{"formula": "Ca2Cu3InGa4", "sg": "#115", "xc": "vdW-DF2", "near-Fermi-level density of states (DOS, window half-width ≈ 0.4 eV) [states/eV per atom]": 0.429}
{"formula": "L21 ScCu2Ga", "xc": "r2SCAN+SOC", "formation enthalpy [eV atom⁻¹]": -0.41}
{"formula": "Ta2RuNiSi2", "sg": "#160", "case": "(11-20)-oriented surface, 10.2 Å film", "xc": "HISS", "calculated bandgap energy [eV]": 0.15}
{"formula": "MnAg3S4", "sg": "#121", "case": "(100)-oriented surface, 5.6 Å film", "xc": "r²SCAN", "CBM depth below vacuum [eV]": 5.37}
{"formula": "monoclinic double perovskite MgLa2HfO6", "case": "substitutional nitrogen impurity at the oxygen site (site 1 of 3), 1 in 24", "xc": "vdW-DF", "total spin magnetic moment of the cell [Bohr magnetons]": 1, "maximum site-projected spin moment [Bohr magnetons]": 0.758}
{"formula": "BeP2", "sg": "C2/c", "xc": "DD-RSH-CAM", "calculated maximum bandgap in the neighbourhood of the Fermi energy [eV]": 1.571, "calculated ε(lowest unoccupied) − ε(highest occupied) [eV]": 1.571}
{"formula": "ordered NbPd2In0.5Ga0.5", "sg": "#47", "case": "substitutional lithium impurity at the palladium site, 1 in 16", "xc": "MACE-MPA-0 (machine-learned potential)", "energy of substitution [eV]": 0.78}
{"formula": "gadolinium tritelluride", "sg": "#63", "case": "sheet, 1 layer", "xc": "HSE06+D3(BJ)", "maximum site-projected spin moment [Bohr magnetons]": 7.096}
{"formula": "chalcopyrite copper aluminum disulfide", "case": "substitutional arsenic impurity at the copper site, 1 in 10", "xc": "HSE06", "energy of substitution [eV]": 3.33}
{"formula": "Ba3CaIr2O9", "sg": "P-3m1", "case": "neutral Ba vacancy (site 2 of 2), 30-atom cell", "xc": "r²SCAN", "remark": "doubtful", "near-Fermi-level density of states (DOS, window half-width ≈ 0.4 eV) [states/eV per atom]": 0.312, "spin polarization near the Fermi level [%]": -42.38, "total spin magnetic moment of the cell [Bohr magnetons]": 4, "maximum site-projected spin moment [Bohr magnetons]": 1.034}
{"formula": "beta-lutetium pyrosilicate", "xc": "TPSS", "calculated bandgap energy [eV]": 4.92, "lab value": "optical gap 7.15 eV (10 K, exciton peak in synchrotron VUV luminescence excitation)"}
{"formula": "Mg2SeI2", "sg": "R-3m", "case": "sheet, 1 layer", "xc": "optB88-vdW", "remark": "doubtful: it includes the strain energy of another functional's geometry", "formation enthalpy [eV atom⁻¹]": -1.41}
{"formula": "HfCrRuAl", "sg": "#216", "case": "(110)-oriented surface, 15.4 Å film", "xc": "mBEEF", "magnetic moment per atom [Bohr magnetons per atom]": 0.77}
{"formula": "β-tungsten diphosphide", "case": "substitutional cobalt impurity at the tungsten site, 1 in 12", "xc": "HSE06", "near-Fermi-level density of states (DOS, window half-width ≈ 0.4 eV) [states/eV per atom]": 0.125}
{"formula": "phosphonium bromide", "sg": "#129", "case": "sheet, 2 layers", "xc": "TASK", "electron band mass [m₀]": 0.92}
{"formula": "dreyerite (bismuth vanadate)", "case": "substitutional arsenic impurity at the vanadium site, 1 in 6", "xc": "r²SCAN", "energy of substitution [eV]": 4.14}
{"formula": "L10 CoPt", "sg": "#123", "case": "substitutional rhodium impurity at the platinum site, 1 in 16", "xc": "r²SCAN", "remark": "doubtful: it includes the strain energy of another functional's geometry", "energy of substitution [eV]": 0.38}
{"formula": "Ca3V2O7", "sg": "I4/mmm", "xc": "BEEF-vdW", "near-Fermi-level density of states (DOS, window half-width ≈ 0.4 eV) [states/eV per atom]": 0.311}
{"formula": "Si5C3", "sg": "I-42m", "xc": "PET-OMAD-S+D3(BJ) (machine-learned potential)", "V/N [Å3/atom]": 12.1}
{"formula": "PdSe6Br2", "sg": "#2", "case": "neutral selenium vacancy (site 2 of 3), 27-atom cell", "xc": "r2SCAN+D3(BJ)", "average displacement of first-nearest-neighbor atoms away from the defect site [Å]": -0.487, "greatest distance moved by any host atom [Å]": 1.671}
{"formula": "NbReS4", "sg": "#2", "case": "substitutional tantalum impurity at the niobium site, 1 in 6", "xc": "r2SCAN+rVV10+SOC", "remark": "doubtful: the cells may differ in a second way, such as a distortion that only some of them made, so their differences needn't come from the stated change", "near-Fermi-level density of states (DOS, window half-width ≈ 0.4 eV) [states/eV per atom]": 0.289}
{"formula": "CdAs2", "sg": "P41212", "case": "(001) surface, 20.6 Å film", "xc": "PBEsol", "E_vac − E_VBM [eV]": 4.60}
{"formula": "ordered W0.2Mo0.8S2", "sg": "#8", "case": "sheet, 1 layer", "xc": "r2SCAN+D3(BJ)", "formation enthalpy [eV atom⁻¹]": -0.97}
{"formula": "Ba3ZnN2O", "sg": "#123", "case": "substitutional arsenic impurity at the nitrogen site, 1 in 8", "xc": "M08-SO", "calculated maximum bandgap in the neighbourhood of the Fermi energy [eV]": 3.418, "calculated ε(lowest unoccupied) − ε(highest occupied) [eV]": 3.418}